DFT results

We ran HSE06 on Sr2AsCl (R-3m) and found that its computed bandgap is 2.1 eV.
When ZnAlNO (Pca21) is calculated with LDA, the computed bandgap is 2.4 eV.
When a (110)-oriented slab of PtAg3Zn4 (thickness ≈ 8 Å, Au substituted for the outermost Ag) is calculated with r²SCAN, the computed bandgap is 0.0 eV.
When the LaFeSi2 (001) surface (Cmcm) (t_film = 10.0 Å) is calculated with r²SCAN, the computed bandgap is 0.0 eV.
When ordered Nb3Te0.5Se0.5 (Pm-3) is calculated with mBEEF, the computed bandgap is 0.0 eV.
We ran revTPSS on Pb4CdS5 (Immm) and found that its computed bandgap is 0.6 eV.
We ran HISS+SOC on Pt8AgPd3Ge4 (Cm) and found that its computed bandgap is 0.0 eV.
We ran HSEsol on shcherbinaite (divanadium pentoxide) and found that its computed bandgap is 3.4 eV. Measurements on it find an optical gap of 2.3 eV (orthorhombic layered (Pmmn), single crystal, 300 K, transmission EELS).
When LiZrRhPb (F-43m) is calculated with PBEsol+DMFT, the computed bandgap is 1.2 eV.
We ran HSE06 on ordered In0.4Al0.6P0.8Sb0.2 (R3m) and found that its computed bandgap is 1.3 eV.
We ran HSE06 on the NbMo2 (110) surface (I4/mmm) (t_film = 11.2 Å) and found that its computed bandgap is 0.0 eV.
When Na2H4InO4Cl (P4/nmm) is calculated with evGW0@r2SCAN, the computed bandgap is 6.8 eV.
When a (100) film of ZrAu2Al2 (about 8 Å thick, with In for the outermost Al) is calculated with PBEsol, the computed bandgap is 0.0 eV.
We ran r²SCAN on Ti3Pt2Ni (P21/m) (remark: doubtful: it relaxed to a cell whose proportions differ from the given one's by over 8%) and found that its computed bandgap is 0.0 eV.
We ran r²SCAN on the (11-20) surface of PdNiIn2Bi (P3m1) (8.9 Å film) and found that its computed bandgap is 0.0 eV.
We ran PBE0 on ordered BaSe0.2S0.6Te0.2 (Cm) and found that its computed bandgap is 3.4 eV.
When the TiNbMnRu (110) surface (F-43m) (t_film = 8.6 Å) is calculated with PBEsol, the computed bandgap is 0.0 eV.
We ran HSE06 on Ti5Au2Al (I4/mmm) and found that its computed bandgap is 0.0 eV.
When the Pt2Ag (11-20) surface (P-3m1) (t_film = 12.4 Å) is calculated with HISS, the computed bandgap is 0.0 eV.
We ran r²SCAN on the KAuSe (100) surface (Cmcm) (t_film = 9.7 Å) and found that its computed bandgap is 2.2 eV.
When a (11-20)-oriented slab of SrPdSb (~9 Å thick, indexed on the ordered crystal's axes, outermost Sb replaced by Bi) is calculated with PBEsol, the computed bandgap is 0.0 eV.
When Co5In2Ni (Cm) is calculated with HSE12s, the computed bandgap is 0.0 eV.
We ran HSE06 on the (001) surface of Zr2CoGe (P21/m) (20.6 Å film) and found that its computed bandgap is 0.0 eV.
When the (10-10) surface of hexagonal Na3P (P63/mmc) (8.5 Å film) is calculated with PBEsol, the computed bandgap is 0.0 eV.
When Li2CdSiSeS2Te (P1) is calculated with HSE06, the computed bandgap is 2.7 eV.
We ran HISS on Au3CuIn2Sn6 (P-3m1) and found that its computed bandgap is 0.0 eV.
When ordered Rb0.5Na0.5Mg0.25Cd0.75Bi (Fmm2) is calculated with HSE06 (remark: doubtful: the gap is so narrow that the bands may be crossed or inverted), the computed bandgap is 0.1 eV.
We ran HSEsol on the WInO4 (010) surface (Cmmm) (t_film = 3.5 Å) and found that its computed bandgap is 0.0 eV.
We ran HSE06 on CuAg3Hf2P4 (Cm) and found that its computed bandgap is 0.0 eV.
We ran LDA on a sheet of ZrSnS4 (C2/c) (1 layer) and found that its computed bandgap is 0.9 eV.
We ran HSE06 on a (110)-oriented slab of Sr5MgIn4 (thickness ≈ 9 Å, Al substituted for the outermost In) and found that its computed bandgap is 0.0 eV.
We ran HSE06 on Zn4SbPN6 (Cm) and found that its computed bandgap is 2.6 eV.